First-principles data

WMoTe4, nanosheet, -2% uniaxial strain along a shortest lattice vector; DFT-PBE (remark: doubtful: it includes the strain energy of another functional's geometry); E_strain 7.959 meV atom⁻¹
GaInB2As4 (space group P4/mmm); DFT-PBEsol; heat of formation 0.7 eV per atom
AuScSe2 (space group P3m1), -1.2% biaxial strain in the (11-20) plane; PET-OMAD-S (machine-learned potential) (remark: without LO-TO splitting); maximum zone-center phonon frequency (no LO-TO splitting) 282 cm-1
Si2GeO6 (space group C222), +2% biaxial strain in the (001) plane; rigid-ion Morse (force field); E_strain 4.766 meV atom⁻¹; mean biaxial stress (tension positive) 2.547 GPa
In2Ga3As5 (space group R3m), on the lattice of In2Ga3P5; DFT-PBEsol (remark: without LO-TO splitting); maximum zone-center phonon frequency (no LO-TO splitting) 299 cm-1 [experiment: unstrained In0.4Ga0.6As (alloy, F-43m): highest zone-centre phonon = 260 cm⁻¹ (far-infrared reflectivity)]
PtPdAu2 (space group P2/m), +0.5% uniaxial strain along [001]; EAM (force field); volume per atom 16 Å³ per atom
SnSi2 (space group P3m1); DFT-r2SCAN; volume per atom 25 Å³ per atom
Mo2S3Se (space group P3m1), +1% uniaxial strain along [1-100]; GFN1-xTB (tight binding) (remark: doubtful: it relaxed to a cell whose proportions differ from the given one's by over 8%); E_strain 0.735 meV atom⁻¹; uniaxial stress (tension positive) 1.262 GPa
TaNbMoP3 (space group P3m1); PET-MAD-S 1.6 (machine-learned potential); Voigt–Reuss–Hill shear modulus 116.1 GPa; E_Hill 285.4 GPa; elastic constant C11 279.6 GPa; elastic constant C12 92.06 GPa; elastic constant C13 122.4 GPa; elastic constant C33 370.6 GPa
MnBi2Se2Te2 (space group R3m); PBE+D3(BJ); net magnetic moment μ 0.7 μB per atom
Co4AgCu3 (space group I4/mmm); r²SCAN+rVV10 (remark: doubtful: it includes the strain energy of another functional's geometry); heat of formation 0.2 eV per atom
HfSi3C4 (space group P3m1); DFT-PBEsol; electron effective mass 0.43 m₀
Li2CoNiO4 (space group I-4m2); DFT-PBE; calculated energy gap 0.0 eV
V3PtSi4 (space group Pm); DFT-r2SCAN; net magnetic moment μ 0.4 μB per atom
ScB2AlN4 (space group P-42m); SevenNet-l3i5+D3(BJ) (machine-learned potential); volume per atom 9 Å³ per atom
SrPtAs (space group P63/mmc), -3.6% uniaxial strain along [1-100], other dimensions held; DFT-PBE; mean nearest-neighbour distance 2.712 Å; minimum first-shell distance around As 2.426 Å; d_max from As to its first coordination shell 2.441 Å
tetragonal PtS, +1% biaxial strain in the (100) plane; DFT-r2SCAN; calculated energy gap 0.7 eV [experiment: PtS (tetragonal, B17, P42/mmc): band gap = 0.64 eV (polycrystal, thermal gap, p-type)]
Au2MnSn (space group Fm-3m); SevenNet-0 (machine-learned potential); heat of formation 0.0 eV per atom
HfZrTaSe6, nanosheet; DFT-PBE (remark: doubtful); electronic DOS in a window of about ±0.2 eV centered on the Fermi energy 0.426 states/eV per atom
Ti2HfCN2 (space group P3m1); DFT-PBE; electronic DOS in a window of about ±0.2 eV centered on the Fermi energy 0.367 states/eV per atom; intraband plasma frequency ω_p (isotropic average) 5.625 eV; intraband plasma energy for polarisation parallel to the basal plane 5.842 eV; Drude plasma energy ħω_p along the c axis 5.165 eV; directionally averaged resistivity–mean free path product 9.608 10⁻¹⁶ Ω m²; ρλ figure of merit for basal-plane transport 8.805 10⁻¹⁶ Ω m²
Zr5CN4 (space group I4/m); PET-OMat-S (machine-learned potential); heat of formation -1.7 eV per atom
MgCd2ZnO4 (space group P3m1); HSE06@PBE; calculated lowest direct bandgap 1.480 eV
rhombohedral LiNbO3 (space group R3c), +2.4% biaxial strain in the (10-10) plane, other dimensions held; DFT-PBEsol; electron effective mass 1.24 m₀
C40 VSi2 (space group P6422), -3% biaxial strain in the (10-10) plane; DFT-r2SCAN; volume per atom 12 Å³ per atom [experiment: unstrained VSi2 (P6422): volume = 12.82 Å³/atom (diffraction)]
InSbSTe2, nanosheet; revTPSS (remark: doubtful); conduction band minimum below the vacuum level 5.3 eV
SrPbTiSnO6 (space group Pmm2), +3% biaxial strain in the (001) plane, other dimensions held; MACE-MPA-0 (machine-learned potential); E_strain 21.77 meV atom⁻¹; mean biaxial stress (tension positive) 7.955 GPa
beta-Y2Si2O7 (space group C2/m), +2.25% shear strain between [010] and [100]; DFT-r2SCAN (remark: doubtful: the differences between the cells may be largely numerical noise or rounding); hole effective mass (harmonic mean over directions) 2.696 m₀
AgCuS (space group Cmcm), -2.4% biaxial strain in the (010) plane; DFT (LDA) (remark: doubtful: it relaxed to a cell whose proportions differ from the given one's by over 8%; without LO-TO splitting); maximum zone-center phonon frequency (no LO-TO splitting) 327 cm-1
ZnPdO2 (space group Pmna), +1% biaxial strain in the (010) plane; DFT-PBE; a 5.428 Å; b lattice parameter 4.224 Å; c lattice constant 4.405 Å; mass density 6.702 g/cm³; mean nearest-neighbour distance 2.039 Å; minimum first-shell distance around Zn 2.047 Å
Ge9Si (space group I-4m2); PET-OMat-S (machine-learned potential); lowest ω_opt(Γ) (< 0 if imaginary) 62.39 cm-1
Li3Ni3TeO8 (space group R-3m), -1.6% biaxial strain in the (0001) plane; DFT-PBEsol; volume per atom 10 Å³ per atom
Li4TiO4 (space group Cmcm); DFT-PBEsol; volume per atom 10 Å³ per atom